Computed values

## monoclinic H₂KNaTe₂ (space group Pm), under uniaxial strain of +1.2% in the [010] direction
GW (G0W0@PBE) results
calculated bandgap energy: 3.74 eV

## monoclinic Bi₂BrCd₂IS₄ (space group Cm), under biaxial strain of +3.6% in the (001) plane
GLLB-SC results
CBM effective mass: 0.38 mₑ

## hexagonal AlGaIn₂O₆ (space group P-6m2)
PW91 results
calculated bandgap energy: 1.45 eV

## NiSi (space group Pmmn), +2.4% uniaxial strain along [010]
GGA-PBEsol results
remark: without LO-TO splitting
top zone-centre optical mode: 412 cm⁻¹
expt.: NiSi (Pnma): highest zone-centre phonon 398 cm⁻¹ (film, Raman scattering at room temperature)

## TiNbCN (space group P-6m2)
r²SCAN results
volume per atom: 12.2 Å³ per atom

## hexagonal Fe₂H₂Th (space group P6/mmm)
optB86b-vdW results
mean density of states in a window of roughly ±0.2 eV centred on E_F: 0.704 states/eV per atom
DOS spin polarization near E_F: -18.28 %
largest single-site spin moment (m_max): 2.082 μB

## Cu2NiO4 (space group Imma)
PW91 results
volume per atom: 10.2 Å³ per atom

## orthorhombic NbO₆Pb₂Sb (space group Amm2), under biaxial strain of -1.2% in the (001) plane
PW91 results
volume per atom: 17.6 Å³ per atom